Crystal; Symmetry; Case; Method; Remark; Cell volume per atom [Å3/atom]; lab value
TaBiCa2O6; Amm2, no. 38; -; MACE-MPA-0 (machine-learned potential); -; 22.1; -
ZnMg3S2Se2; P3m1, no. 156; -; DFT (PBEsol); -; 23.4; -
Al5AgCu4; P4/mmm, no. 123; -1.2% uniaxial strain along [110]; PET-OMAD-S (machine-learned potential); -; 13.6; -
HgCdTe2; P4/mmm, no. 123; -; DFT (LDA); -; 26.2; -
PbGe11Si2; R3m; -; DFT (r2SCAN); -; 23.6; -
Li2LaRuO6; Fm-3m; -; DFT (PBEsol); -; 14.6; -
Fe7Rh; Fm-3m, no. 225; -; DFT (PBEsol); doubtful: the run may have ended in a false, metastable or unconverged electronic or spin state; 10.6; -
Al5CoMoTi3; P4mm, no. 99; -; DFT (PBEsol); -; 14.7; -
C4H6; C2/m, no. 12; -; DFT (LDA); -; 7.6; -
TiW2S5Te; Cm, no. 8; -; r2SCAN+D3(BJ); -; 19.8; -
C26H16S2; P2/c; -; SevenNet-0+D3(BJ) (machine-learned potential); doubtful: it relaxed to a cell whose proportions differ from the given one's by over 8%; 10.3; volume = 10.57 Å³/atom (173 K, diffraction)
MgBaTe2; P4/mmm, no. 123; -; DFT (r2SCAN); -; 36.7; -
Sr2CuF6; Cmce; +1% uniaxial strain along [100]; PET-OMat-S (machine-learned potential); -; 15.6; unstrained Sr2CuF6 (Cmce): volume = 14.88 Å³/atom (diffraction)
CdZnSi2As4; I-4, no. 82; -; MACE-MPA-0 (machine-learned potential); -; 23.6; -
alpha-Ta2C; P-3m1; -1.5% biaxial strain in the (11-20) plane; PET-OMat-S (machine-learned potential); -; 13.7; unstrained Ta2C (P-3m1): volume = 13.77 Å³/atom (293 K, diffraction)
Ir2TaMg; Fm-3m, no. 225; -; DFT (r2SCAN); -; 15.5; -
Ga4B3As7; R3m, no. 160; +1% biaxial strain in the (0001) plane; DFT (r2SCAN); -; 19.1; -
Os3YB2; P6/mmm, no. 191; -; HSE12s; -; 13.1; -
MnCrV4; P4/mmm, no. 123; +2.4% biaxial strain in the (100) plane; PET-OMat-S (machine-learned potential); -; 12.9; -
Al2Ga2AsSb3; C2, no. 5; -; MACE-MPA-0 (machine-learned potential); -; 28.1; -
C13H11Br2N2Sb; Cm, no. 8; -; BEEF-vdW; -; 13.7; volume = 12.23 Å³/atom (120 K, diffraction)
CuCo4Ta; F-43m, no. 216; -; DFT (PBEsol); -; 11.5; -
PtRu7W2; P3m1, no. 156; -; SevenNet-0 (machine-learned potential); -; 14.7; -
monoclinic Ga2S3; Cc; +1.2% biaxial strain in the (001) plane; DFT (r2SCAN); -; 22.3; unstrained Ga2S3 (Cc): volume = 21.34 Å³/atom (294 K, diffraction)
SnCd4Se2Te3; Imm2, no. 44; -; DFT (r2SCAN); -; 26.8; -
SnHfO4; P-4m2, no. 115; at 9 GPa; PET-MAD-S 1.6 (machine-learned potential); -; 10.8; -
VGe2 (vanadium digermanide); P6222, no. 180; +2% biaxial strain in the (0001) plane; DFT (PBEsol); -; 14.7; -
Ta3Cr2; I4/mmm; +1.2% biaxial strain in the (001) plane; DFT (r2SCAN); -; 15.5; -
Ga5Al2Sb7; I-4m2; -1.2% uniaxial strain along [001]; DFT (PBEsol); -; 28.7; -
C2Cl4N3P; Cmcm; at 8 GPa; PET-MAD-S 1.6+D3(BJ) (machine-learned potential); -; 15.0; -
Pu; P21/m; -; OFR2; doubtful; 17.2; Pu (Fm-3m): volume = 24.89 Å³/atom (diffraction)
Ir2PtCoSi5; P3m1, no. 156; -; r2SCAN+rVV10; -; 14.7; -